Calculated properties

r2SCAN meta-GGA run on F6PtTi (space group #148) finished: cell volume per atom = 13.7 A^3/atom
r2SCAN meta-GGA run on AgTaS3 (space group Cmcm) finished: cell volume per atom = 18.6 A^3/atom [experimental value: volume 18.39 Å³/atom (diffraction)]
r²SCAN+rVV10 run on As2HfTe3 (space group #36) finished: formation energy from the elements = -0.43 eV/atom
DFT (PBE) run on GdScSi2 (space group #59) finished: maximum local magnetic moment = 7.08 μB, magnetisation μ0M = 0.00 T, absolute spin polarisation at the Fermi level = 0.0 %, FM stabilisation energy against the most favourable competing order = -3 meV per magnetic atom
r2SCAN meta-GGA run on FeNbP (space group #62) finished: modulus of rigidity (G) = 150 GPa, Young's modulus = 379 GPa
a fit to the RPA's screening (on r²SCAN's bands) run on trigonal O2SY2 finished: screening wavenumber = 1.39 Å⁻¹
HSE06 hybrid DFT run on Na2LiBe2F7 (space group P-421m) finished: cell volume per atom = 11.7 A^3/atom [experimental value: volume 11.63 Å³/atom (diffraction)]
r²SCAN+U run on F6FeMn (space group #147) finished: degree of spin polarisation of a current flowing in the best direction = 0.0 %, maximum altermagnetic splitting ΔE_max = 0.00 eV, average altermagnetic spin splitting = 0.000 eV